- zinc-blende SnGe: PET-OMat-S (machine-learned potential) Hill-averaged shear modulus G$_{H}$ 27.00 GPa, E$_{VRH}$ 67.06 GPa, energy difference ΔE with respect to the P3m1 phase -36.77 meV/atom, Poisson's ratio (Voigt–Reuss–Hill average) 0.242, Vickers hardness H$_{V}$ from an empirical formula 4.077 GPa, longitudinal sound speed in the polycrystalline material 3.870 km s⁻¹
- MgCdZn4O6 (Cm): MACE-MPA-0+D3(BJ) (machine-learned potential) Hill-averaged shear modulus G$_{H}$ 34.57 GPa, E$_{VRH}$ 94.81 GPa, Poisson's ratio (Voigt–Reuss–Hill average) 0.371, longitudinal sound speed in the polycrystalline material 5.614 km s⁻¹, shear sound speed (polycrystalline) 2.541 km s⁻¹, Debye temperature (elastic) 364.9 K
- AlPt$_{3}$ (Pm$\bar{3}$m): PET-MAD-S 1.6 (machine-learned potential) Hill-averaged shear modulus G$_{H}$ 90.86 GPa, E$_{VRH}$ 238.6 GPa, elastic tensor component C$_{11}$ 301.5 GPa, elastic tensor component C$_{12}$ 168.1 GPa, elastic tensor component C$_{44}$ 111.7 GPa, Poisson's ratio (Voigt–Reuss–Hill average) 0.313
- TiRu$_{3}$ (Immm): PET-MAD-S 1.6 (machine-learned potential) Hill-averaged shear modulus G$_{H}$ 98.00 GPa, E$_{VRH}$ 258.0 GPa, Poisson's ratio (Voigt–Reuss–Hill average) 0.316, longitudinal sound speed in the polycrystalline material 5.936 km s⁻¹, shear sound speed (polycrystalline) 3.077 km s⁻¹, Debye temperature (elastic) 424.6 K
- NiPtGeSi (Pm): PET-OMat-S (machine-learned potential) Hill-averaged shear modulus G$_{H}$ 51.08 GPa, E$_{VRH}$ 137.3 GPa
- PdPtGeSi (P2$_{1}$/m): PET-OMat-S (machine-learned potential) Hill-averaged shear modulus G$_{H}$ 49.00 GPa, E$_{VRH}$ 131.5 GPa
- PbInMg$_{10}$ (P$\bar{6}$2m): PET-OMat-S (machine-learned potential) Hill-averaged shear modulus G$_{H}$ 11.66 GPa, E$_{VRH}$ 31.38 GPa, elastic tensor component C$_{11}$ 51.08 GPa, elastic tensor component C$_{12}$ 26.89 GPa, elastic tensor component C$_{13}$ 25.18 GPa, elastic tensor component C$_{33}$ 49.23 GPa
- rutile TiO2 (P42/mnm): MACE-MPA-0+D3(BJ) (machine-learned potential) Hill-averaged shear modulus G$_{H}$ 99.85 GPa, E$_{VRH}$ 258.3 GPa, elastic tensor component C$_{11}$ 251.8 GPa, elastic tensor component C$_{12}$ 189.5 GPa, elastic tensor component C$_{13}$ 144.8 GPa, elastic tensor component C$_{33}$ 439.8 GPa [measured: shear modulus = 115 GPa (rutile), Young's modulus = 293 GPa (rutile, isotropic average), C11 = 268 GPa (single crystal, 300 K), C12 = 177.96 GPa (rutile, single crystal, 298 K), C13 = 148 GPa (rutile), C33 = 480 GPa]
- SiSn (Imm2): DFT (PBE) Hill-averaged shear modulus G$_{H}$ 27.84 GPa, E$_{VRH}$ 70.60 GPa, Poisson's ratio (Voigt–Reuss–Hill average) 0.268, Vickers hardness H$_{V}$ from an empirical formula 4.204 GPa, longitudinal sound speed in the polycrystalline material 4.601 km s⁻¹, shear sound speed (polycrystalline) 2.590 km s⁻¹
- Ir$_{4}$InCuO$_{8}$ (F$\bar{4}$3m): MACE-MPA-0 (machine-learned potential) Hill-averaged shear modulus G$_{H}$ 12.33 GPa, E$_{VRH}$ 35.87 GPa, elastic tensor component C$_{11}$ 154.2 GPa, elastic tensor component C$_{12}$ 122.8 GPa, elastic tensor component C$_{44}$ 10.48 GPa, Poisson's ratio (Voigt–Reuss–Hill average) 0.455
- VFeCoNi (Pmmm): SevenNet-0 (machine-learned potential) Hill-averaged shear modulus G$_{H}$ 43.68 GPa, E$_{VRH}$ 119.8 GPa, Poisson's ratio (Voigt–Reuss–Hill average) 0.372, longitudinal sound speed in the polycrystalline material 5.084 km s⁻¹, shear sound speed (polycrystalline) 2.298 km s⁻¹, Debye temperature (elastic) 344.2 K
- CaSi2 (P4132): PET-OMAD-S (machine-learned potential) Hill-averaged shear modulus G$_{H}$ 13.41 GPa, E$_{VRH}$ 37.63 GPa, elastic tensor component C$_{11}$ 71.82 GPa, elastic tensor component C$_{12}$ 61.18 GPa, elastic tensor component C$_{44}$ 24.43 GPa, Poisson's ratio (Voigt–Reuss–Hill average) 0.403
- PtCd3Se3Te (P4/mmm): PET-MAD-S 1.6 (machine-learned potential) Hill-averaged shear modulus G$_{H}$ 27.44 GPa, E$_{VRH}$ 73.28 GPa, elastic tensor component C$_{11}$ 136.4 GPa, elastic tensor component C$_{12}$ 38.88 GPa, elastic tensor component C$_{13}$ 41.18 GPa, elastic tensor component C$_{33}$ 152.4 GPa
- Ge$_{3}$Si$_{3}$N$_{8}$ (C2): SevenNet-0 (machine-learned potential) Hill-averaged shear modulus G$_{H}$ 114.2 GPa, E$_{VRH}$ 292.2 GPa, Poisson's ratio (Voigt–Reuss–Hill average) 0.279, Vickers hardness H$_{V}$ from an empirical formula 17.25 GPa, longitudinal sound speed in the polycrystalline material 8.974 km s⁻¹, shear sound speed (polycrystalline) 4.970 km s⁻¹
- Al3PAs2 (Imm2): GFN1-xTB (tight binding) Hill-averaged shear modulus G$_{H}$ 31.76 GPa, E$_{VRH}$ 82.52 GPa, Poisson's ratio (Voigt–Reuss–Hill average) 0.299, Vickers hardness H$_{V}$ from an empirical formula 4.796 GPa, longitudinal sound speed in the polycrystalline material 5.734 km s⁻¹, shear sound speed (polycrystalline) 3.070 km s⁻¹
- PbLa$_{3}$C (Pm$\bar{3}$m): PET-MAD-S 1.6 (machine-learned potential) Hill-averaged shear modulus G$_{H}$ 39.71 GPa, E$_{VRH}$ 98.96 GPa, elastic tensor component C$_{11}$ 123.0 GPa, elastic tensor component C$_{12}$ 35.99 GPa, elastic tensor component C$_{44}$ 37.37 GPa, Poisson's ratio (Voigt–Reuss–Hill average) 0.246
- Sc$_{2}$Ba$_{3}$O$_{6}$ (I4/mmm): MACE-MPA-0 (machine-learned potential) Hill-averaged shear modulus G$_{H}$ 42.83 GPa, E$_{VRH}$ 111.6 GPa, elastic tensor component C$_{11}$ 138.0 GPa, elastic tensor component C$_{12}$ 89.55 GPa, elastic tensor component C$_{13}$ 58.82 GPa, elastic tensor component C$_{33}$ 158.2 GPa
- Nb$_{2}$ZrHf$_{2}$N$_{5}$ (R3m): PET-OMAD-S (machine-learned potential) Hill-averaged shear modulus G$_{H}$ 146.7 GPa, E$_{VRH}$ 369.0 GPa, elastic tensor component C$_{11}$ 430.0 GPa, elastic tensor component C$_{12}$ 134.8 GPa, elastic tensor component C$_{13}$ 191.9 GPa, elastic tensor component C$_{33}$ 388.7 GPa
- SnO (Fm-3m): PBEsol+U Hill-averaged shear modulus G$_{H}$ 30.17 GPa, E$_{VRH}$ 82.72 GPa, elastic tensor component C$_{11}$ 143.6 GPa, elastic tensor component C$_{12}$ 82.95 GPa, elastic tensor component C$_{13}$ 92.41 GPa, elastic tensor component C$_{33}$ 137.2 GPa
- GaAl$_{3}$In$_{4}$S$_{12}$ (R3): SevenNet-l3i5 (machine-learned potential) Hill-averaged shear modulus G$_{H}$ 23.61 GPa, E$_{VRH}$ 64.41 GPa, elastic tensor component C$_{11}$ 131.5 GPa, elastic tensor component C$_{12}$ 75.85 GPa, elastic tensor component C$_{13}$ 46.89 GPa, elastic tensor component C$_{33}$ 116.1 GPa
- face-centered cubic hafnium metal: MACE-MPA-0 (machine-learned potential) Hill-averaged shear modulus G$_{H}$ 30.42 GPa, E$_{VRH}$ 83.57 GPa, elastic tensor component C$_{11}$ 133.3 GPa, elastic tensor component C$_{12}$ 98.57 GPa, elastic tensor component C$_{44}$ 44.27 GPa, Poisson's ratio (Voigt–Reuss–Hill average) 0.373 [measured: Hf (P63/mmc): shear modulus = 55.8 GPa (polycrystal, 293 K), Young's modulus = 140 GPa (298 K), Poisson's ratio = 0.3 (polycrystal, 97% Hf, 2.8% Zr)]
- BiCa$_{4}$SbO (I4mm): MACE-MPA-0 (machine-learned potential) Hill-averaged shear modulus G$_{H}$ 31.16 GPa, E$_{VRH}$ 75.52 GPa, elastic tensor component C$_{11}$ 89.80 GPa, elastic tensor component C$_{12}$ 25.98 GPa, elastic tensor component C$_{13}$ 23.57 GPa, elastic tensor component C$_{33}$ 70.11 GPa
- Al$_{5}$IrCo (Cm): MACE-MPA-0 (machine-learned potential) Hill-averaged shear modulus G$_{H}$ 44.04 GPa, E$_{VRH}$ 117.6 GPa, Poisson's ratio (Voigt–Reuss–Hill average) 0.335, longitudinal sound speed in the polycrystalline material 5.254 km s⁻¹, shear sound speed (polycrystalline) 2.617 km s⁻¹, Debye temperature (elastic) 360.7 K
- rock-salt NaCl (Fm-3m): PBE+D3 Hill-averaged shear modulus G$_{H}$ 15.31 GPa, E$_{VRH}$ 37.84 GPa, elastic tensor component C$_{11}$ 50.80 GPa, elastic tensor component C$_{12}$ 10.39 GPa, elastic tensor component C$_{44}$ 12.70 GPa [measured: shear modulus = 15 GPa (halite), Young's modulus = 40 GPa (rock salt), C11 = 48.7 GPa (single crystal, 298 K, adiabatic), C12 = 12.4 GPa (rock-salt, single crystal, 298 K), C44 = 12.8 GPa (halite, single crystal, 298 K)]